Calculated properties

As measured, HfMn2 (P63/mmc) has a formation enthalpy of -61 kJ/mol (give or take 0.021, by direct synthesis calorimetry). rVV10 gives C14 HfMn2 (space group P63/mmc) an enthalpy of formation of -0.29 eV atom⁻¹.

HSEsol gives monoclinic cupric fluoride a calculated band gap of 4.54 eV.

In the lab, Bi7O5F11 (C2) shows a volume of 14.85 Å³/atom (293 K, diffraction). optB88-vdW gives monoclinic Bi7O5F11 (space group C2, #5) a cell volume per atom of 15.1 Å³ per atom.

Experimentally, FeBr2 (P-3m1) has a = 3.74, c = 6.171 Å (hexagonal). PBE+D3 predicts that FeBr2 (space group P-3m1) (remark: D3 may have made this false) has a unit cell dimension a of 3.685 Å and a c lattice constant of 6.186 Å.